DFT results

BaCaZn<sub>2</sub>Sn<sub>2</sub> [#164], neutral missing Ba atom (VBa), 24-atom simulation cell / DFT-PBEsol (remark: doubtful: it relaxed to a cell whose proportions differ from the given one's by over 8%) / density of electronic states g(E) within roughly 0.4 eV on either side of the Fermi level: 0.346 states/eV per atom
In<sub>2</sub>Ga<sub>6</sub>As<sub>3</sub>Sb<sub>5</sub> [#42], neutral Ga-on-In antisite defect (GaIn), 32-atom simulation cell / DFT (r2SCAN) / mean radial displacement of the defect's first coordination shell (positive outward): -0.128 Å / maximum change in position of a host atom: 0.138 Å
Ti<sub>3</sub>Al<sub>7</sub> [#2], neutral Al-on-Ti antisite defect (AlTi) (next to 10 Al and 2 Ti), 30-atom simulation cell, Al-rich chemical potentials / DFT-PBEsol / formation enthalpy: 0.03 eV
TiMo3S6Se2 [Pm], neutral Ti-on-Mo antisite (site 3 of 3), 24-atom cell / r2SCAN+D3(BJ) / density of electronic states g(E) within roughly 0.4 eV on either side of the Fermi level: 0.518 states/eV per atom
α-SnSe [Pnma] / DFT-PBEsol / theoretical widest gap in the density of states around E<sub>F</sub>: 0.546 eV / theoretical occupied-unoccupied gap: 0.546 eV; vs experiment: band gap = 0.9 eV (orthorhombic GeS type)
ScSb<sub>3</sub>Se<sub>4</sub>Te<sub>2</sub> [#6], two-dimensional crystal, layer number N = 1 / HSE06+D3 (remark: doubtful) / ionisation energy: 4.97 eV
Zr6CuAs2, (10-10) film, about 13 Å thick (on the ordered crystal's own axes), with Hf for the outermost Zr / optPBE-vdW / theoretical bandgap energy: 0.00 eV
NaAgZnSnS<sub>4</sub> [#82] / hybrid DFT (HSE06) / electron effective mass: 0.24 mₑ
(110) Ca<sub>2</sub>ZnGa<sub>6</sub> surface [#12], 5.0 Å thick film / HISS / work function φ: 2.79 eV
Zr2Ge [P-62m], (10-10) surface, 6.4 Å film / SOGGA / density of electronic states g(E) within roughly 0.2 eV on either side of the Fermi level: 1.594 states/eV per atom
YSc2Cu [Cmcm] / DFT-PBEsol / density of electronic states g(E) within roughly 0.2 eV on either side of the Fermi level: 1.209 states/eV per atom / polycrystalline shear modulus in the Voigt-Reuss-Hill approximation: 23.36 GPa / Young's modulus (Voigt–Reuss–Hill average): 62.24 GPa / Poisson's ratio (Voigt–Reuss–Hill average): 0.332 / isotropic aggregate V<sub>P</sub>: 4.529 km/s / S-wave velocity of the polycrystalline material: 2.272 km/s
(100) CsCaMnCl<sub>6</sub> surface [#5], 6.9 Å thick film / DFT-PBEsol / maximum local spin moment: 3.453 μB
BaAu2GaAl [Cmme], Ni substituting for Au (4-fold site), 1 in 12 / HSEsol / density of electronic states g(E) within roughly 0.4 eV on either side of the Fermi level: 0.449 states/eV per atom
TaIr [Pmma], Mo substituting for Ta (site 2 of 2), 1 in 12 / DFT-PBEsol / density of electronic states g(E) within roughly 0.4 eV on either side of the Fermi level: 0.743 states/eV per atom
(010) Hg<sub>2</sub>Zn<sub>2</sub>STe<sub>3</sub> surface [#8], 4.3 Å thick film / DFT-PBEsol / ionisation energy: 5.56 eV
K<sub>2</sub>MgH<sub>4</sub>Cr<sub>2</sub>O<sub>10</sub> [#2], substitutional Ta on the Cr site (TaCr), 1 out of 6 / DFT (r2SCAN) / theoretical widest gap in the density of states around E<sub>F</sub>: 2.456 eV / theoretical occupied-unoccupied gap: 0.638 eV